Calculated properties

optB86b-vdW run on rhombohedral AlBAs₂ (#160), S_As defect (next to 1 B), substituted fraction x = 1/14 (remark: doubtful: it includes the strain energy of another functional's geometry) finished: substitution energy = -0.77 eV
revPBE run on monoclinic Cs₄TeSe₅ (#8) (remark: doubtful: it includes the strain energy of another functional's geometry) finished: formation energy = -0.81 eV/atom
PBEsol run on hexagonal ZrN (#194) (remark: doubtful: it includes the strain energy of another functional's geometry) finished: formation energy = -1.92 eV/atom [observed: ZrN (Fm-3m): formation enthalpy -1.89 eV/atom (298 K)]
PET-OMat-S+D3(BJ) (machine-learned potential) run on hexagonal HfSiC₂(101̄0) (#186), thickness t = 8.8 Å finished: surface energy = 1.76 J/m2
PET-MAD-S 1.6 (machine-learned potential) run on rhombohedral Mg₄GaBi (#166) finished: elastic constant C44 = 24.92 GPa
vdW-DF-C09 run on monoclinic WMoSe₂Te₂ (#8), two-dimensional (2D) nanosheet, 1L finished: ionization potential = 5.03 eV
PBE run on K2TaBiO6 (Fm-3m) finished: volume = 14.0 Å³/atom
LAK run on trigonal Pb₂SnSe₃ (#164), neutral V_Pb defect, 24 atoms per supercell finished: calculated widest gap near the Fermi level = 0.464 eV, calculated gap between filled and empty levels = 0.464 eV [observed: Pb2SnSe3 (alloy, Fm-3m): band gap 0.1 eV (film, doped, 2 K, infrared Landau-level magneto-spectroscopy)]
PBE run on tetragonal MgC₂(001) (#139), thickness t = 14.1 Å finished: ionization potential = 6.76 eV
PET-OMat-S (machine-learned potential) run on cubic HfCo₂ (#227), neutral Hᵢ defect, in the hafnium-rich limit, using a cell of 24 atoms finished: formation energy = 0.18 eV
PBE run on cubic Li₂CdSn (#225) (remark: doubtful) finished: density of states within about 0.4 eV of the Fermi level = 0.261 states/eV per atom
r²SCAN+D3(BJ) run on monoclinic W₂S₃Se (#8), P_S defect (site 3 of 3), substituted fraction x = 1/18 finished: lattice constant a = 12.53 Å, lattice constant b = 3.214 Å, lattice constant c = 5.561 Å, mean distance from the doped site to its 3 nearest neighbours = 2.416 Å, change in volume per atom = -0.787 %
HSE06 run on galena (PbS) (Fm-3m), (001) surface, 11.8 Å film finished: calculated band gap = 1.79 eV [observed: bulk PbS (Fm-3m): band gap 0.41 eV (powder, diffuse reflectance)]
LDA run on tetragonal Fe₂CoNi (#123) finished: density of states within about 0.2 eV of the Fermi level = 1.276 states/eV per atom, mean Fermi velocity = 2.242 10⁵ m/s, spin polarisation near the Fermi level = -75.63 %, largest spin moment on one atom = 2.594 μB
PBEsol run on orthorhombic MnCoSi(100) (#62), thickness t = 8.4 Å finished: mean distance to the nearest neighbour = 2.283 Å, distance between the film's outermost nuclei = 7.737 Å, shortest distance between two atoms = 2.167 Å
r2SCAN run on orthorhombic ZrGeTe₄(110) (#36), thickness t = 11.6 Å finished: calculated band gap = 0.62 eV [observed: bulk ZrGeTe4 (Cmc21): band gap 0.5 eV (photoresponse onset)]
SevenNet-0 (machine-learned potential) run on monoclinic Ta₅NbC₆(010) (#12), thickness t = 9.5 Å finished: surface energy = 2.76 J/m2
LDA run on WC-type MoP(112̄0), thickness t = 8.1 Å (remark: doubtful: it includes the strain energy of another functional's geometry) finished: surface energy = 2.93 J/m2
PBE run on tetragonal ZrOS (P4/nmm), neutral Zr vacancy, 24-atom cell finished: calculated widest gap near the Fermi level = 1.438 eV, calculated gap between filled and empty levels = 0.000 eV
PBEsol run on trigonal MnNiTe₂(101̄0) (#164), thickness t = 13.9 Å finished: calculated band gap = 0.00 eV
LDA run on orthorhombic S (#65) finished: volume = 16.1 Å³/atom [observed: S (Fddd): volume 25.76 Å³/atom (298 K, diffraction)]
optB86b-vdW run on 3R-MoSSe (R3m), sheet, 2 layers (remark: doubtful) finished: electron affinity = 3.77 eV
PET-OMat-S (machine-learned potential) run on ScInN2 (Pm), neutral N interstitial, 24-atom cell, from the pure elements finished: formation energy = 3.10 eV
PBEsol run on monoclinic LaTaO₄ (#15), neutral Liᵢ defect, 24-atom cell, μi = μi(pure element) finished: formation energy = 0.80 eV